{"compound": "cubic Cu3Ga", "space_group": "Fm-3m, #225", "method": "PBEsol+SOC", "volume [Å³/atom]": 12.0}
{"compound": "In2Al2B3N7", "space_group": "Imm2", "method": "r2SCAN", "volume [Å³/atom]": 9.5}
{"compound": "rhombohedral In2Al3AsP4", "space_group": "R3m, #160", "system": "biaxially strained by +0.8% in the (0001) plane", "method": "HSE06", "volume [Å³/atom]": 23.2}
{"compound": "Zr2Fe3Ni", "space_group": "R-3m", "method": "BEEF-vdW", "remark": "not the ground state; doubtful", "volume [Å³/atom]": 14.4}
{"compound": "orthorhombic Mg6Rh8ZnCd", "space_group": "Cmmm, #65", "method": "MACE-MPA-0 (machine-learned potential)", "volume [Å³/atom]": 15.4}
{"compound": "rhombohedral Co3Ni2Cu2", "space_group": "R3m, #160", "system": "at 3 GPa", "method": "PET-OMat-S (machine-learned potential)", "volume [Å³/atom]": 10.9}
{"compound": "monoclinic W2Pt2S3Se5", "space_group": "Pm, #6", "method": "GFN1-xTB (tight binding)", "remark": "doubtful: it relaxed to a cell whose proportions differ from the given one's by over 8%", "volume [Å³/atom]": 17.9}
{"compound": "CoNi2Ge4", "space_group": "R-3m", "method": "PET-OMat-S (machine-learned potential)", "volume [Å³/atom]": 14.6}
{"compound": "β-trigermanium tetranitride", "system": "biaxially strained by +1% in the (11-20) plane", "method": "PBEsol", "volume [Å³/atom]": 12.5}
{"compound": "triclinic C26H10N4", "space_group": "P-1, #2", "method": "LDA", "volume [Å³/atom]": 10.1, "expt.": "volume 12.45 Å³/atom (100 K, diffraction)"}
{"compound": "trigonal ScGe2GaTe5", "space_group": "P3m1, #156", "method": "r2SCAN+rVV10", "volume [Å³/atom]": 27.6}
{"compound": "trigonal LiIrS2", "space_group": "P-3m1, #164", "method": "TM", "volume [Å³/atom]": 15.5}